Compound	Space group	System	Method	Remark	Result	experiment
Na2GeN2	Ibam	-	an optimally tuned hybrid with spin-orbit coupling	-	calculated VBM–CBM gap 3.43 eV	-
Mn3CrO8	P1	-	r²SCAN+U	-	theoretical density 4.73 g cm⁻³; energy above the convex hull of competing phases 29 meV atom⁻¹	-
FeMgCsS3	#40	-	r²SCAN linear response, mean field	-	mean-field Néel temperature T_N from linear-response theory 1819 K	-
PaTlF6	#148	-	r2SCAN meta-GGA	-	formation energy from the elements -3.55 eV atom⁻¹	-
H2SO4 (sulfuric acid)	#15	-	diffusion Monte Carlo on cohesion (with LDA's fixed nodes)	-	atomisation energy per atom calculated with diffusion QMC 3.86 eV atom⁻¹	-
IrNiSm2O6	#14	-	HSE06 hybrid DFT	-	volume 11.8 A^3/atom	-
Ru2SrBaO6	#139	double counting: following, kelvin: 600	PBEsol+DMFT at 600 K	-	minimum of the magnetic-ion character at the VBM and at the CBM (DMFT, 0 if gapless or if the gap is set by a wide band) 0.0 %	-
NbCoCl6	#5	double counting: following, kelvin: 600	PBEsol+DMFT at 600 K	-	proportion of states on the magnetic ions at that gap's poorer edge 0.0 %	-
AgC4N3	Ima2	-	r2SCAN meta-GGA	-	formation energy from the elements 0.50 eV atom⁻¹	-
GdInO3	P63/mmc	-	r2SCAN meta-GGA	-	formation energy from the elements -2.77 eV atom⁻¹	-
MoBi2O6	#42	-	r2SCAN meta-GGA	-	formation energy from the elements -1.73 eV atom⁻¹	-
ScCaKS3	#11	-	r²SCAN+rVV10	-	theoretical density 2.65 g cm⁻³; cohesive energy 4.92 eV atom⁻¹	-
BaTlI3	#148	-	HSEsol	-	magnetization M 0.00 μB/atom	-
Nb3La5N10	#99	-	r2SCAN meta-GGA	-	formation energy from the elements -1.49 eV atom⁻¹	-
UNa2F6	#147	-	HSE06 hybrid DFT	-	electronic band gap at the HSE06 level 3.71 eV	-
TiLiF4	#109	-	r²SCAN+rVV10	-	volume 11.1 A^3/atom	-
Ag2TeO3 (silver tellurite)	#147	-	DFT (PBE)	-	volume 16.5 A^3/atom	Ag2TeO3 (P21/c): volume = 15.13 Å³/atom (diffraction)
EuNiAl4	Pmma	-	r2SCAN meta-GGA	-	theoretical density 4.97 g cm⁻³; energy above the convex hull of competing phases 9 meV atom⁻¹; cohesive energy 4.02 eV atom⁻¹; density of states at the Fermi level 0.26 per eV per atom	-
Na2Co(SeO4)2·2H2O	#2	-	a test of r²SCAN+U's magnetic order (no splitting calculated)	-	mean AM spin splitting at the HSE06 level 0.000 eV	-
Co2SiO4 (cobalt orthosilicate)	#122	-	r²SCAN+U	-	largest altermagnetic band splitting 0.16 eV; avg. altermagnetic splitting ΔE_avg 0.031 eV; energy of the lowest non-altermagnetic order relative to the lowest altermagnetic order 4.9 meV per magnetic atom	-
antiperovskite Ba3SnO	Pm-3m	-	r2SCAN meta-GGA	-	formation energy from the elements -1.62 eV atom⁻¹	-
LaNa3I6	#146	-	r2SCAN meta-GGA	-	theoretical density 3.93 g cm⁻³; energy above the convex hull of competing phases 22 meV atom⁻¹; cohesive energy 3.05 eV atom⁻¹	-
FeCuSeS	#35	-	r2SCAN meta-GGA	-	maximum atomic magnetic moment μ_max 3.22 μB; saturation magnetization 0.00 T; ferromagnetic stabilization energy relative to the lowest competing magnetic order -413 meV per magnetic atom	-
GdAl3C3	P63/mmc	-	r2SCAN meta-GGA	-	bulk modulus 164 GPa	-
Be2RaSeBr4	#113	-	r²SCAN+rVV10	-	magnetization M 0.00 μB/atom	-
AgBiSe2 (silver bismuth selenide)	#156	-	HSE06 hybrid DFT	-	calculated lowest direct bandgap 1.21 eV	-
HgPd2Gd	#225	-	DFT (PBE)	-	theoretical density 11.87 g cm⁻³; energy above the convex hull of competing phases 35 meV atom⁻¹; cohesive energy 3.48 eV atom⁻¹; density of states at the Fermi level 0.56 per eV per atom	-
Re2NaCsO8	#164	-	r2SCAN meta-GGA	-	ion-clamped dielectric constant (r²SCAN) 2.29	-
CrMn2RbO6	#12	-	r2SCAN meta-GGA	the magnetic order is undecided	maximum atomic magnetic moment μ_max 2.56 μB; saturation magnetization 0.29 T; ferromagnetic stabilization energy relative to the lowest competing magnetic order -10 meV per magnetic atom	-
UNaAsO6	#149	-	r2SCAN meta-GGA	-	magnetization M 0.00 μB/atom	-
BeCsF3	#36	-	r²SCAN0	-	volume 18.1 A^3/atom	BeCsF3 (Pnma): volume = 18.54 Å³/atom (diffraction)
FeO2H2F	#20	-	r2SCAN meta-GGA	-	theoretical density 2.84 g cm⁻³; energy above the convex hull of competing phases 77 meV atom⁻¹; cohesive energy 4.15 eV atom⁻¹	-